crystal & space group & system & expt. & method & result \\
\hline
Fe6PtO8 & No. 12 & - & - & PBE+U & energy of formation -1.28 eV per atom \\
Mo3SSe5 & No. 156 & - & - & rev-vdW-DF2 & energy of formation -0.51 eV per atom \\
NiCu3 & No. 225 & - & - & DFT-r2SCAN & density of states within about 0.2 eV of the Fermi level 0.391 states/eV per atom; mean Fermi velocity 6.066 10⁵ m/s \\
Ge5SiN8 & No. 82 & -0.5% biaxial strain in the (001) plane & - & DFT-PBEsol & mean electron mass 0.25 electron masses \\
ScGaN2 & No. 166 & - & - & PET-OMat-S (machine-learned potential) & lowest optical phonon at the zone centre (negative if imaginary) -88.82 cm⁻¹ \\
Pt3Se4Te2 & No. 156 & +1% biaxial strain in the (0001) plane & - & DFT (LDA) & density of states within about 0.2 eV of the Fermi level 0.349 states/eV per atom \\
YAl2Si2 & No. 164 & - & - & r2SCAN+rVV10 & density of states within about 0.2 eV of the Fermi level 0.300 states/eV per atom \\
wurtzite mercury telluride & - & +1.5% biaxial strain in the (11-20) plane & unstrained HgTe (F-43m): band gap 0 eV (a semimetal, at an unstated temperature) & PBE+D3(BJ) & calculated band gap 0.00 eV \\
sodium indate & No. 156 & at 4 GPa & - & DFT-PBE & volume 15.6 Å³ per atom \\
yttrium orthoaluminate & No. 167 & +1% uniaxial strain along [0001] & - & HSE06@PBE & calculated smallest direct gap 7.101 eV \\
B2 MgAu & No. 221 & - & - & DFT-PBE & density of states within about 0.2 eV of the Fermi level 0.281 states/eV per atom; mean Fermi velocity 13.61 10⁵ m/s \\
PbGeSi14 & No. 115 & - & - & PET-OMat-S (machine-learned potential) & bulk modulus 78 GPa \\